formula; symmetry; case; method; remark; result; experiment
rock-salt ErP; -; biaxially strained by +2.4% in the (110) plane; WC; "not the ground state; doubtful: the run may have ended in a false, metastable or unconverged electronic or spin state"; "near-Fermi-level density of states (DOS, window half-width ≈ 0.2 eV) 8.460 states/eV per atom; Fermi-surface average of vF 0.353 10⁵ m/s; spin polarization ratio near the Fermi energy -95.98 %; largest on-site spin moment 2.666 μB"; unstrained ErP (Fm-3m): ordered moment = 5.7 μB (for Er, at a low temperature, by neutron diffraction)
famatinite-type As4GaIn3; -; -3% strain applied along the [001] axis; AM05; -; calculated bandgap energy 0.00 eV; unstrained As4GaIn3 (alloy, F-43m): band gap = 0.57 eV (13 K, photoluminescence)
K2O; Pnma; -; optB88-vdW; -; volume 19.9 Å3/atom; K2O (Fm-3m): volume = 22.22 Å³/atom (diffraction)
TcPt3O6; Cmmm; -; HSE06; -; volume 11.1 Å3/atom; -